With DFT (LDA), we obtain for a two-dimensional structure of FeCl2 (space group #166) (thickness of 2 layers) a theoretical band gap of 0.00 eV.
Calculations on tetragonal SnF2(0 0 1) surface (slab thickness = 6.1 Å) with DFT-r2SCAN yield a theoretical band gap of 3.24 eV.
Calculations on ordered Ge0.5Si0.5P(0 1 0) surface (space group #8) (slab thickness = 8.6 Å) with DFT-PBEsol yield a theoretical band gap of 0.00 eV.
With DFT-PBE, we obtain for γ-TaNO(0 0 1) surface (slab thickness = 12.8 Å) a theoretical band gap of 1.72 eV. In experiments on bulk TaNO (C2/m), the optical gap is 2.15 eV (roughly, at an unstated temperature).
Calculations on a two-dimensional structure of 1T-TiSSe (space group #156) (thickness of 4 layers) with PW91 yield a theoretical band gap of 0.00 eV.
Calculations on the (11-20) surface of BiSb (space group R3m) (11.2 Å film) with PBE0@PBE (remark: doubtful: the step to a band edge, which was taken from another method's bands, may not hold here) yield a theoretical band gap of 0.78 eV.
With DFT-PBE, we obtain for ordered Ga0.5Al0.5As0.5Sb0.5(11-20) surface (space group #156) (slab thickness = 8.3 Å) a theoretical band gap of 1.05 eV.
Calculations on CrFe2(10-10) surface (space group #164) (slab thickness = 6.9 Å) with DFT-PBEsol yield a theoretical band gap of 0.00 eV.
Calculations on HfSnO4(0 1 0) surface (space group #11) (slab thickness = 3.4 Å) with DFT-PBEsol yield a theoretical band gap of 2.83 eV.
With DFT-r2SCAN, we obtain for MgAlB4(1 0 0) surface (space group #71) (slab thickness = 4.6 Å) a theoretical band gap of 0.00 eV. Experimentally, bulk MgAlB4 (phase not stated) has a band gap of 0 eV (a metal, no gap).
With HSEsol, we obtain for SrRuO3 (space group I4/mcm) a theoretical band gap of 0.00 eV. In experiments on SrRuO3 (Pnma), the band gap is 0 eV (a metal, no gap).
With rev-vdW-DF2, we obtain for ordered Ga0.25Al0.75 (space group #12) a theoretical band gap of 0.00 eV.
Calculations on 2H-SiC(10-10) surface (film thickness: 10.7 Å, termination: H) with HSE06@PBE yield a theoretical band gap of 3.74 eV. When bulk SiC (2H, P63mc) is measured, the band gap is 3.3 eV (298 K, indirect, approximate).
Calculations on SnSi3C4 (space group P-43m) with HSE06@PBE yield a theoretical band gap of 2.52 eV.
Calculations on ordered Hf0.5Zr0.5O2(0 0 1) surface (space group #113) (slab thickness = 12.9 Å) with DFT-PBEsol yield a theoretical band gap of 3.63 eV.
With r2SCAN+D4, we obtain for a sheet of brucite MgH2O2 (space group P-3m1) (1 layer) a theoretical band gap of 4.05 eV.